Calculated properties

Calculations on orthorhombic Fe2TiO4 (ferrous orthotitanate) [Imma] with HSEsol yield a net moment of 0.0 μB/atom. As measured, Fe2TiO4 (spinel, Fd-3m) has a saturation moment per atom of 0.0514 μB.

With r2SCAN0, we obtain for Th2S3 [Pnma] a net moment of 0.0 μB/atom.

With r2SCAN0, we obtain for 1T-chromium ditelluride [P-3m1] (remark: in its own antiferromagnetic order) a net moment of 0.0 μB/atom. In the lab, CrTe2 (P-3m1) shows a saturation moment per atom of 0.7 μB (magnetisation).

With vdW-DF3-opt2, we obtain for Heusler Mn2VAl [Fm-3m] a net moment of 0.5 μB/atom. Measurements on it find a saturation moment per atom of 0.4575 μB (polycrystal, 5 K, SQUID VSM magnetisation).

Calculations on orthorhombic tungsten(IV) telluride with B3LYP (remark: it relaxed far from the starting structure) yield a net moment of 0.0 μB/atom.

Calculations on bcc caesium with vdW-DF2 yield a net moment of 0.0 μB/atom.

With HSE06+D3, we obtain for Heusler Co2FeGe [Fm-3m] a net moment of 1.5 μB/atom. Experimentally, it has a saturation moment per atom of 1.498 μB (polycrystal, saturation magnetization).

Calculations on 1T-titanium(IV) telluride with r2SCANh yield a net moment of 0.0 μB/atom.

Calculations on NaVSi2O6 [C2/c] with revTPSS yield a net moment of 0.2 μB/atom.

Calculations on C15 ZrFe2 [Fd-3m] with LDA yield a net moment of 0.2 μB/atom. Experimentally, it has a net moment of 1.05 μB/atom (at 4.2 K).

Calculations on potassium blue bronze (K3Mo10O30) with rev-vdW-DF2 yield a net moment of 0.0 μB/atom.

Calculations on CuAl2-type iron digermanide with HSE06 (remark: in its own antiferromagnetic order) yield a net moment of 0.0 μB/atom.

Calculations on Ba2YbTaO6 [Fm-3m] with PBEsol yield a net moment of 0.1 μB/atom.

Calculations on L21 Fe2VSn with HSE06+D3 (remark: in its own antiferromagnetic order) yield a net moment of 0.0 μB/atom.

Calculations on elpasolite cesium sodium iron chloride with r2SCAN+D3 (remark: in its own antiferromagnetic order) yield a net moment of 0.0 μB/atom.

Calculations on GdCd4O(BO3)3 [Cm] with B3LYP (remark: in its own antiferromagnetic order) yield a net moment of 0.0 μB/atom.

With r2SCAN0, we obtain for orthorhombic CeSi (cerium monosilicide) [Pnma] a net moment of 0.8 μB/atom. Experiment gives it a saturation moment per atom of 0.875 μB (orthorhombic FeB-type, single crystal).

With r2SCAN+D4, we obtain for monoclinic WCl4 (tungsten(IV) chloride) [C2/m] a net moment of 0.0 μB/atom.

With vdW-DF3-opt2, we obtain for CuV2S4 [Fd-3m] (remark: in its own antiferromagnetic order) a net moment of 0.0 μB/atom.

With BLYP, we obtain for higher manganese silicide Mn15Si26 a net moment of 0.0 μB/atom.

Calculations on Heusler Ni2MnSn with PBE yield a net moment of 1.0 μB/atom. Measurements on it find a saturation moment per atom of 1.01 μB (L21).

With PBEsol, we obtain for CdCl2-type CoCl2 [R-3m] (remark: in its own antiferromagnetic order) a net moment of 0.0 μB/atom.

Calculations on tetragonal Mn3Ta2O8 [I4_1/a] with r2SCAN+U (remark: in its own antiferromagnetic order) yield a net moment of 0.0 μB/atom.

With r2SCAN+D3, we obtain for Y5Sn3 [P63/mcm] a net moment of 0.0 μB/atom.

Calculations on C14 TiCr2 [P6_3/mmc] with revTPSS yield a net moment of 0.0 μB/atom.

Calculations on dolerophanite (copper(II) oxysulfate) with LAK yield a net moment of 0.1 μB/atom. When CuS0.5O2.5 (alloy, C2/m) is measured, the saturation moment per atom is 0.0575 μB (along b, 1.5 K, neutron diffraction).

Calculations on HgCr2S4 [Fd-3m] with PBE+U yield a net moment of 0.9 μB/atom. When it is measured, the saturation moment per atom is 0.757 μB (spinel, 4 K).

Calculations on LuRh2 Laves phase with optB86b-vdW yield a net moment of 0.0 μB/atom.

Calculations on tetragonal potassium hyperoxide [I4/mmm] with revTPSS (remark: in its own antiferromagnetic order) yield a net moment of 0.0 μB/atom.

Calculations on CrSb2 [Pnnm] with BLYP (remark: in its own antiferromagnetic order) yield a net moment of 0.0 μB/atom. As measured, CrSb2 (I4/mcm) has a saturation moment per atom of 0.4 μB (saturation moment).

With optB88-vdW, we obtain for Yb2Ti2O7 [Fd-3m] a net moment of 0.2 μB/atom.

Calculations on C14 TiMn2 with PBEsol yield a net moment of 0.0 μB/atom.